Simulation summary

- PdAg<sub>2</sub>H<sub>4</sub> [I4/mmm]: PBE formation energy from the elements 0.18 eV per atom
- CrVMgO<sub>4</sub> [C2/c]: PBE+U formation energy from the elements -2.68 eV per atom
- InPd<sub>3</sub> [Pm-3m]: PBEsol formation energy from the elements -0.44 eV per atom [measured: InPd3 (I4/mmm): formation enthalpy -212.6 kJ/mol (powder, 320 K, liquid-tin solution calorimetry)]
- Y3ScO6 [Cmc21]: PBE formation energy from the elements -3.61 eV per atom
- FeYAsS [P4/nmm], spins ferromagnetic: SCAN (remark: doubtful: it includes the strain energy of another functional's geometry) formation energy from the elements -1.06 eV per atom
- ordered Sn<sub>0.3</sub>Ge<sub>0.3</sub>Si<sub>0.4</sub> [Imm2]: PET-OMat-S (machine-learned potential) formation energy from the elements 0.11 eV per atom
- CdPbS<sub>2</sub> [R-3m]: PET-MAD-S 1.6 (machine-learned potential) formation energy from the elements -0.72 eV per atom
- AlGaBP<sub>3</sub> [P3m1]: r2SCAN formation energy from the elements -0.34 eV per atom